Calculated properties

* TlCu₃In₆GeSe₁₃ (R3): r2SCAN+rVV10 total magnetic moment per atom 0.0 μB/atom
* liberite (lithium beryllium silicate), (0 1 0) face: DFT (r2SCAN) ionization potential 6.6 eV
* Li3SrNiBi5 (C2/m): r2SCAN, from the optical spectrum plasma frequency of the Drude term 6.34 eV
* zinc-blende HgSe (F-43m): r2SCAN+D4 cell volume per atom 29 Å³/atom [experimental value: volume = 27.98 Å³/atom (diffraction)]
* GaAlTeO₆ (P4̄2₁m): DFT (r2SCAN) lattice thermal conductivity along the a axis at 300 K from the Boltzmann transport equation with r2SCAN 21.91 W/m·K, κL along b at 300 K (r2SCAN, phonon BTE) 21.91 W/m·K, lattice thermal conductivity along the c axis at 300 K (BTE, r2SCAN) 24.80 W/m·K, r2SCAN BTE mean free path Λ50 at 50% thermal conductivity accumulation at 300 K 89.5 nm, isotope-pure κph at T = 300 K, averaged over directions (BTE, r2SCAN) 23.35 W/m·K, fractional four-phonon contribution to the inverse lifetime of heat-carrying phonons at 300 K from Boltzmann transport theory at the r2SCAN level 2.4 %
* BiMgSbO6 (P42nm), carriers: electrons: PBEsol, with the gap widened to HSE06's high-frequency dielectric constant with the band gap corrected to the HSE06 value 4.5, static dielectric constant with the band gap corrected to the HSE06 value 12.1
* mercury telluride (HgTe₆) (C2): r2SCAN+rVV10 ΔHf 0.0 eV atom⁻¹
* NaAu4Ga2 (P21/c): r2SCAN+rVV10, from the Fermi surface average plasma frequency 3.77 eV